Q: What does r²SCAN give for InScN2 (P-3m1) (P-3m1 ordered phase, 50% dissimilar pairs)?
A: The theoretical energy gap is 1.43 eV.

Task: estimate the HSE06 result for Ag6SeO6 (R-3).
Answer: theoretical energy gap 0.92 eV

Q: What does HSE06 give for FeCo2PtN (P4/mmm) (+2% biaxial strain in the (001) plane, other dimensions held)?
A: The theoretical energy gap is 0.00 eV.

Q: What does AM05 give for Ru2SiGe (P2_1) (remark: doubtful: the gap is so narrow that the bands may be crossed or inverted)?
A: The theoretical energy gap is 0.14 eV.
Experiment gives RuSi0.5Ge0.5 (alloy, P213) a band gap of 0.2 eV (electrical transport).

Task: estimate the rVV10 result for C14H14N4Se6 (P-1).
Answer: theoretical energy gap 0.00 eV

Q: What does DD-r²SCANH give for C5H13Cl3N2Cd (P21) (on the lattice of C5H13Cl3N2Zn)?
A: The theoretical energy gap is 7.81 eV.

Task: estimate the HSE06 result for HfZrV6Ge4 (Amm2) (ε_biax = +2.4% in the (001) plane).
Answer: theoretical energy gap 0.00 eV

Task: estimate the evGW0@r²SCAN result for Ca2Al2O5 (Immm).
Answer: theoretical energy gap 4.91 eV

Q: What does PBEsol give for PtNi6Ge (P-6m2) (ferromagnetic (0001) sheets with alternating magnetization)?
A: The theoretical energy gap is 0.00 eV.

Task: estimate the PBEsol result for GeSc2S2Te2 (Pmm2) (at a pressure of 0.5 GPa).
Answer: theoretical energy gap 0.00 eV

Task: estimate the AM05 result for Fe3Pt (Pm-3n) (120° spin configuration).
Answer: theoretical energy gap 0.00 eV

Task: estimate the HSE06 result for Sr2RhNiSi2 (P-4m2).
Answer: theoretical energy gap 0.00 eV

Task: estimate the r²SCAN result for Pt2NiRu3 (R3m) (on the lattice of Pt2NiAl3).
Answer: theoretical energy gap 0.00 eV

Q: What does HSE06 give for α-NbO2 (I41/a) (+3.6% shear strain between [001] and [110])?
A: The theoretical energy gap is 1.47 eV.
In experiments on unstrained NbO2 (I41/a), the band gap is 0.88 eV.

Q: What does HSE06 give for In6AlAs6P (R3m) (ε_biax = -1% in the (0001) plane)?
A: The theoretical energy gap is 0.78 eV.

Task: estimate the HSE06 result for Rb2PdSSe (C2/m) (C2/m ordered phase, 50% dissimilar pairs).
Answer: theoretical energy gap 2.08 eV

Task: estimate the PBEsol result for SrTi2HfO6 (P4/mmm).
Answer: theoretical energy gap 0.00 eV

Task: estimate the optPBE-vdW result for Ca2AgBiTe4 (P2/m).
Answer: theoretical energy gap 0.45 eV

Q: What does HSE06 give for Au2GaGe2 (Cmc2_1)?
A: The theoretical energy gap is 0.00 eV.

Task: estimate the HSE06 result for ScBiO4 (Cmmm) (at a pressure of 6 GPa).
Answer: theoretical energy gap 2.15 eV

Q: What does HSE06 give for Ga2Al4N3As3 (P3m1)?
A: The theoretical energy gap is 0.00 eV.

Q: What does PBEsol give for FeCo9Pt2 (P3m1) ((11-20) biaxial strain, ε∥ = +3%, ε⊥ = 0)?
A: The theoretical energy gap is 0.00 eV.

Task: estimate the HSE06 result for WSi3C4 (R3m).
Answer: theoretical energy gap 0.00 eV

Task: estimate the HSE06 result for WCuAl (Imma).
Answer: theoretical energy gap 0.00 eV

Q: What does M05-2X give for Ba2ZrTiN4 (P4mm)?
A: The theoretical energy gap is 4.90 eV.

Task: estimate the HSE12s result for Sr3SnSe (Pm-3m).
Answer: theoretical energy gap 0.31 eV

Q: What does r²SCAN give for LiSc2Ni (P4/mmm) (constrained to the MgSc2Ni lattice)?
A: The theoretical energy gap is 0.00 eV.

Q: What does HSE06 give for Mg3Hg2Te5 (I-4m2)?
A: The theoretical energy gap is 1.40 eV.

Q: What does r²SCAN give for MgCu4Sn (F-43m) (-2.25% uniaxial strain along [001], other dimensions held)?
A: The theoretical energy gap is 0.00 eV.

Task: estimate the r²SCAN result for In2Hf3N4 (P-3m1).
Answer: theoretical energy gap 0.00 eV

Task: estimate the TASK result for KPH (P1) (+3% uniaxial strain along [100], other dimensions held).
Answer: theoretical energy gap 3.84 eV

Q: What does r²SCAN give for Ru3Ni7 (C2/m)?
A: The theoretical energy gap is 0.00 eV.